{"compound": "HgGeO3", "space_group": "C2/m", "method": "DFT (PBEsol)", "volume [Å³ per atom]": 12}
{"compound": "YFeNi4Se8", "space_group": "F-43m", "system": "at a pressure of 4.5 GPa", "method": "MACE-MPA-0 (machine-learned potential)", "volume [Å³ per atom]": 20}
{"compound": "InGaAl2N4", "space_group": "P-42m", "system": "at 7.5 GPa", "method": "MACE-MPA-0+D3(BJ) (machine-learned potential)", "volume [Å³ per atom]": 11}
{"compound": "Cd5S3Se2", "space_group": "R3m", "method": "DFT (PBE)", "volume [Å³ per atom]": 28}
{"compound": "Mg2OsH6", "space_group": "Fm-3m", "system": "+3% (111) biaxial strain", "method": "PET-OMat-S (machine-learned potential)", "volume [Å³ per atom]": 9}
{"compound": "MgZn2O3", "space_group": "Cm", "method": "rigid-ion Morse (force field)", "volume [Å³ per atom]": 12}
{"compound": "Sc3InGaN5", "space_group": "Cm", "system": "-1.2% (001) biaxial strain", "method": "DFT (PBEsol)", "volume [Å³ per atom]": 11}
{"compound": "fluorite hafnia", "method": "DFT (PBE)", "volume [Å³ per atom]": 11, "expt.": "volume = 11.15 Å³/atom (diffraction)"}
{"compound": "beta-hafnium molybdate", "system": "+1% (001) biaxial strain", "method": "DFT (PBEsol)", "volume [Å³ per atom]": 13}
{"compound": "Co3Pt2Ni3", "space_group": "Pm", "system": "+1.5% [010] uniaxial strain", "method": "SevenNet-0 (machine-learned potential)", "volume [Å³ per atom]": 12}
{"compound": "CrVTe4", "space_group": "P2/m", "method": "rev-vdW-DF2", "volume [Å³ per atom]": 25}
{"compound": "titanium dioxide", "space_group": "P4_2/nmc", "method": "DFT-LDA", "volume [Å³ per atom]": 9, "expt.": "TiO2 (P42/mnm): volume = 10.41 Å³/atom (diffraction)"}
{"compound": "InGa2Al3Sb6", "space_group": "Cm", "method": "DFT (PBEsol)", "volume [Å³ per atom]": 30}
{"compound": "PZO", "space_group": "Amm2", "system": "-1.6% (010) biaxial strain", "method": "r2SCAN meta-GGA", "volume [Å³ per atom]": 14, "expt.": "unstrained PbZrO3 (Amm2): volume = 14.36 Å³/atom (diffraction)"}
{"compound": "ordered Ga0.75Al0.25N", "space_group": "Pm", "system": "+1.2% [010] uniaxial strain", "method": "DFT (PBEsol)", "volume [Å³ per atom]": 11}
{"compound": "KNbS2", "space_group": "P63/mmc", "method": "r2SCAN meta-GGA", "volume [Å³ per atom]": 20, "expt.": "volume = 19.65 Å³/atom (diffraction)"}
{"compound": "Sr2MgGe2O7 melilite", "method": "r2SCAN meta-GGA", "volume [Å³ per atom]": 15}
{"compound": "Rb4Pd3Ni3S8", "space_group": "C2", "system": "+1% (001) biaxial strain", "method": "r2SCAN meta-GGA", "volume [Å³ per atom]": 24}
{"compound": "SnSrTi2O6", "space_group": "P4mm", "method": "SevenNet-l3i5 (machine-learned potential)", "volume [Å³ per atom]": 14}
{"compound": "zinc-blende Si0.5Ge0.5", "method": "SevenNet-0 (machine-learned potential)", "volume [Å³ per atom]": 22}
{"compound": "yttrium tantalate", "space_group": "P-4m2", "method": "DFT (PBEsol)", "volume [Å³ per atom]": 11, "expt.": "YTaO4 (P2/c): volume = 12.25 Å³/atom (diffraction)"}
{"compound": "ordered CdS0.5Se0.5", "space_group": "P4/nmm", "method": "vdW-DF", "volume [Å³ per atom]": 24}
{"compound": "InGa3Se2S2", "space_group": "P3m1", "system": "-0.75% (0001) biaxial strain", "method": "optB88-vdW", "volume [Å³ per atom]": 25}
{"compound": "Hg2CdSTe2", "space_group": "Imm2", "method": "Stillinger-Weber (force field)", "volume [Å³ per atom]": 31}
{"compound": "Sc5AlN6", "space_group": "C2/m", "method": "SevenNet-0+D3(BJ) (machine-learned potential)", "volume [Å³ per atom]": 11}
{"compound": "ZrSiC2", "space_group": "P63mc", "method": "r2SCAN+rVV10", "volume [Å³ per atom]": 13}
{"compound": "2H-tungsten diselenide", "method": "r2SCAN+rVV10", "volume [Å³ per atom]": 21, "expt.": "volume = 20.26 Å³/atom (diffraction)"}
{"compound": "CoNi2Si6", "space_group": "P-3m1", "method": "PET-OMat-S (machine-learned potential)", "volume [Å³ per atom]": 13}
{"compound": "KSbO3", "space_group": "R-3", "method": "MACE-MPA-0 (machine-learned potential)", "volume [Å³ per atom]": 16, "expt.": "volume = 15.11 Å³/atom (diffraction)"}
{"compound": "Al7CCl12", "space_group": "R-3", "method": "DFT (PBE)", "volume [Å³ per atom]": 22}
{"compound": "ordered NbAs0.25P0.75", "space_group": "C2", "method": "PET-MAD-S 1.6 (machine-learned potential)", "volume [Å³ per atom]": 16}
{"compound": "LiCuPbN2", "space_group": "P-4m2", "system": "at a pressure of 8 GPa", "method": "SevenNet-l3i5 (machine-learned potential)", "volume [Å³ per atom]": 13}